First-principles data

With GW (G0W0 from PBE), we obtain for w-BN (-3% biaxial strain in the (10-10) plane) a calculated band gap of 6.73 eV. In experiments on unstrained BN (hexagonal layered, P63/mmc), the band gap is 6.08 eV (two-photon excitation spectroscopy).
With DFT (LDA), we obtain for AgCu in P4/mmm (+3% uniaxial strain along [001], other dimensions held) a density of states within about 0.2 eV of the Fermi energy of 0.270 states/eV per atom and a Fermi-surface average of v<sub>F</sub> of 10.32 10⁵ m/s.
With RPBE, we obtain for CrVO<sub>3</sub> in R-3 a total magnetic moment per atom of 0.20 μB per atom.
Calculations on YInSc2Al2N6 in C2 (-0.8% uniaxial strain along [010]) with DFT-PBE yield a calculated minimum vertical band gap of 2.040 eV.
With PET-OMat-S (machine-learned potential), we obtain for Al<sub>3</sub>InN<sub>4</sub> in P-43m (on the lattice of InGa3N4) (remark: without LO-TO splitting) an ω<sub>max</sub>(Γ) of 622 cm^-1.
Calculations on Cr2Cu2C in P4/mmm with PET-OMat-S (machine-learned potential) (remark: not the ground state) yield a min. optical phonon freq. at Γ (imag. as negative) of 49.60 cm^-1.
Calculations on Pt<sub>3</sub>PdFe<sub>3</sub> in R3 with EAM (force field) (remark: without LO-TO splitting) yield an ω<sub>max</sub>(Γ) of 233 cm^-1.
Calculations on Ga3AlN4 in Pm (-1.5% biaxial strain in the (001) plane) with GW (G0W0 from PBE) yield a calculated minimum vertical band gap of 3.821 eV. Experiment gives Ga3AlN4 (alloy, P63mc) a band gap of 3.95 eV (film, 106 nm, 300 K, spectroscopic ellipsometry).